Computed values

| Crystal | Symmetry | Case | measured | Method | Result |
|---|---|---|---|---|---|
| Sr4SSe3 | R-3m | - | - | PBE | lattice constant a 4.412 Å; unit-cell edge length c 43.26 Å; density 4.232 g/cm³; mean NN distance 3.112 Å; minimum first-shell coordination distance d_min of Sr 3.069 Å; d_max from Sr to its first coordination shell 3.138 Å |
| AlGa3P4 | Cm | - | - | r²SCAN | lattice constant a 12.80 Å; lattice parameter b 3.859 Å; unit-cell edge length c 6.683 Å; density 3.679 g/cm³; mean NN distance 2.362 Å; β (conventional cell) 100.0 ° |
| B2 YMg | Pm-3m | - | a = 3.796 Å (experiment quoted from Pearson's Handbook) | PBE | lattice constant a 3.801 Å; density 3.424 g/cm³; mean NN distance 3.292 Å |
| GeC | P3m1 | ε_biax = -3% in the (0001) plane | - | r²SCAN | lattice constant a 3.129 Å; unit-cell edge length c 26.60 Å; density 6.231 g/cm³; mean NN distance 1.933 Å; minimum first-shell coordination distance d_min of Ge 1.933 Å; d_max from Ge to its first coordination shell 1.977 Å |
| HfZrMo4N6 | P3m1 | - | - | PBE | lattice constant a 2.929 Å; unit-cell edge length c 17.34 Å; density 9.508 g/cm³; mean NN distance 2.205 Å; minimum first-shell coordination distance d_min of Mo 2.176 Å; d_max from Mo to its first coordination shell 2.213 Å |
| NbTaN2 | P-62m | - | - | PBE | lattice constant a 5.119 Å; unit-cell edge length c 5.783 Å; density 11.46 g/cm³; mean NN distance 2.236 Å; minimum first-shell coordination distance d_min of N 2.235 Å; d_max from N to its first coordination shell 2.238 Å |
| PbOsAs2 | R3m | at 4 GPa | - | PBEsol | lattice constant a 3.959 Å; unit-cell edge length c 21.29 Å; density 9.435 g/cm³; mean NN distance 2.426 Å |
| Al4CuTi | Amm2 | ε_biax = -0.5% in the (001) plane | - | PBE | lattice constant a 3.847 Å; lattice parameter b 3.923 Å; unit-cell edge length c 12.03 Å; density 4.013 g/cm³; mean NN distance 2.729 Å; minimum first-shell coordination distance d_min of Ti 2.750 Å |